ordered PbS0.5Se0.5 (P4/mmm, tetragonal) | r2SCAN | unit-cell parameter a 4.299 Å | lattice parameter c 6.085 Å | volumetric mass density 7.759 g/cc | mean nearest-neighbour distance 3.040 Å | average bond length from S to its 6 closest atoms 3.041 Å
Sr2GaTaO6 (I4/m, tetragonal) | r2SCAN | computed band-gap energy 4.61 eV
NaHS (P21/m, monoclinic), (110) slab, 8.7 Å slab | r2SCAN | γ_surf 0.18 J/m^2
RhCoAl2 (P4/mmm, tetragonal), Pd substitutional on Rh, with 25% palladium | r2SCAN | electronic density of states near the Fermi level (within about 0.4 eV) 0.279 states/eV per atom | spin polarization around the Fermi energy 41.18 % | total spin magnetic moment of the cell 2.243 Bohr magnetons | maximum spin magnetic moment on a single atom 0.783 Bohr magnetons
HfTiS4 (Pc) | PBE | computed band-gap energy 0.37 eV
CdInAlO4 (R3m), (11-20) surface, 5.0 Å film | PBEsol | ionization potential 5.53 eV
PtNiSi2 (Pmn21, orthorhombic), (100) slab, 7.0 Å slab | RPBE | electronic density of states near the Fermi level (within about 0.2 eV) 0.434 states/eV per atom
matlockite-type BaFCl (P4/nmm), (100) surface, 4.4 Å film | PBE | conduction band minimum below the vacuum level 1.79 eV
CdSiP2 (R3m, rhombohedral) | revPBE | electronic density of states near the Fermi level (within about 0.2 eV) 0.262 states/eV per atom | mean Fermi velocity ⟨vF⟩ 3.492 10⁵ m/s
ordered Si0.5Ge0.5 (Ama2, orthorhombic), neutral missing Ge atom (next to 1 Ge and 3 Si), cell size N_atoms = 32 | PBEsol (remark: doubtful: a label or description may not fit the structure that was computed) | computed ε(lowest unoccupied) − ε(highest occupied) 0.000 eV
InGaAl4N6 (Cm, monoclinic) | HSE06 | computed largest eigenvalue gap in the neighborhood of the Fermi level 3.538 eV | computed ε(lowest unoccupied) − ε(highest occupied) 3.538 eV
ordered Sn0.25Si0.25Ge0.5 (R3m, rhombohedral), neutral missing Sn atom, cell size N_atoms = 28 | PBE | avg. 1NN radial relaxation around the defect (+ outward, − inward) -0.469 Å | maximum atomic displacement in the host lattice 0.663 Å
rock-salt ZrN (Fm-3m) | r2SCAN | bulk modulus B 264 GPa; vs measured: bulk modulus 248 GPa
ordered Cr6Cd0.5Hg0.5Ge (Fm-3, cubic) | LDA (remark: doubtful: it includes the strain energy of another functional's geometry) | formation energy 0.16 eV/atom
Ti2TaVO8 (P1, triclinic) | SevenNet-l3i5 (machine-learned potential) | V/N 11.2 Å³/atom
BiSbSe3 (R3m, rhombohedral), two-dimensional crystal, 1L | rev-vdW-DF2 (remark: doubtful) | ionization potential 5.84 eV